DFT results

Task: estimate the r2SCAN result for LaIrP in I41md (-2.25% biaxial strain in the (110) plane, other dimensions held).
Answer: lowest q = 0 optical phonon frequency ν_opt (minus sign if imaginary) 85.03 cm⁻¹

Task: estimate the PBE0 result for Yb2Ti2O7 in Fd-3m (remark: 4f levels left out).
Answer: computed Eg 5.01 eV

Q: What does GW (G0W0 from PBE) give for SrHfO3 in Amm2, No. 38?
A: The computed Eg is 5.39 eV.
Measurements on SrHfO3 (cubic perovskite, Pm-3m) find a band gap of 6.1 eV.

Q: What does PBE+U give for Na6Ti2VF18 in P-3m1, No. 164?
A: The maximum spin magnetic moment on a single atom is 0.990 Bohr magnetons.

Task: estimate the r2SCAN+rVV10 result for ScBN2 in P-6m2, No. 187.
Answer: average Fermi velocity 2.108 10⁵ m/s

Q: What does PBE give for Ge2SSe3 in C2 (+1.6% uniaxial strain along [001], other dimensions held)?
A: The lowest q = 0 optical phonon frequency ν_opt (minus sign if imaginary) is 48.58 cm⁻¹, the average high-frequency dielectric constant is 6.644 and the long-wavelength refractive index n∞ averaged over polarisation directions is 2.578.

Q: What does mBJ give for Li2BiSbS4 in Pmma, No. 51 (pressure: 1.5 GPa)?
A: The computed Eg is 0.00 eV.

Q: What does PBE+D3(BJ) give for alpha-SnO (+1.5% (001) biaxial strain, out-of-plane dimension fixed) (remark: without LO-TO splitting)?
A: The top zone-centre optical mode is 424 cm⁻¹.

Q: What does PET-OMat-S (machine-learned potential) give for a sheet of Ti2N2FBr (+0.5% biaxial strain in its plane)?
A: The energy difference ΔE with respect to the unstrained lattice is 0.695 meV per atom and the avg. in-plane σ2D (tension > 0) is 1.020 N/m.

Task: estimate the PET-OMat-S (machine-learned potential) result for In2AuSb3 in Cc, No. 9.
Answer: vt (polycrystal) 0.776 km s⁻¹ and θD from elastic constants 81.12 K

Task: estimate the SevenNet-l3i5 (machine-learned potential) result for MoZn3 in Pm-3m, No. 221.
Answer: isotropic shear modulus μ (Hill approximation) 34.23 GPa, VRH Young's modulus 94.61 GPa, C11 148.0 GPa, C12 126.6 GPa, C44 70.65 GPa and ν_VRH 0.382

Task: estimate the WC result for Ga3AlP3As in Cm, No. 8 (+1.5% uniaxial deformation along [010]).
Answer: cell volume per atom 21.3 A^3/atom

Task: estimate the PET-MAD-S 1.6 (machine-learned potential) result for PtPdSi in Amm2, No. 38.
Answer: isotropic shear modulus μ (Hill approximation) 39.78 GPa and VRH Young's modulus 111.4 GPa

Task: estimate the MACE-MPA-0 (machine-learned potential) result for Mn2Ir3Au3 in P-4m2, No. 115.
Answer: formation energy per atom 0.07 eV per atom

Task: estimate the PET-OMat-S (machine-learned potential) result for rock-salt AgCl (pressure: 1 GPa).
Answer: cell volume per atom 21.5 A^3/atom
In the lab, AgCl (Fm-3m) at ambient pressure shows a volume of 21.33 Å³/atom (diffraction).

Q: What does PET-OMAD-S (machine-learned potential) give for Al8PAs6Sb in Pmm2, No. 25?
A: The bulk modulus K is 67 GPa.

Q: What does PBE0 give for MnSiN2 in Pna2_1, No. 33 ((010)-plane biaxial strain: +1%)?
A: The computed min. direct gap is 5.091 eV and the maximum spin magnetic moment on a single atom is 4.401 Bohr magnetons.

Q: What does r2SCAN+D3(BJ) give for WZ InAs ((0001)-plane biaxial strain: +2%)?
A: The cell volume per atom is 28.9 A^3/atom.
Measurements on unstrained InAs (F-43m) find a volume of 27.79 Å³/atom (diffraction).

Q: What does PBEsol give for In3Ga2AlSb6 in Cm, No. 8?
A: The formation energy per atom is -0.08 eV per atom.

Task: estimate the r2SCAN result for a two-dimensional structure of GeSSe (remark: without LO-TO splitting).
Answer: top zone-centre optical mode 381 cm⁻¹

Q: What does PBEsol give for CsHgSb in P6_3/mmc, No. 194?
A: The cell volume per atom is 39.1 A^3/atom.

Q: What does PBE+D3(BJ) give for ZrCl4 in P2/c, No. 13 ((010)-plane biaxial strain: -1.2%)?
A: The maximum first-shell Zr–neighbour separation r_max is 2.681 Å and the (010) out-of-plane strain is 0.943 %.

Task: estimate the PBEsol result for SrCaTiFeO6 in F-43m, No. 216.
Answer: DOS within ~0.2 eV of EF 0.313 states/eV per atom, spin polarization ratio near the Fermi energy -98.99 % and maximum spin magnetic moment on a single atom 1.663 Bohr magnetons

Q: What does PBE give for A7 Sb?
A: The lowest q = 0 optical phonon frequency ν_opt (minus sign if imaginary) is 102.6 cm⁻¹.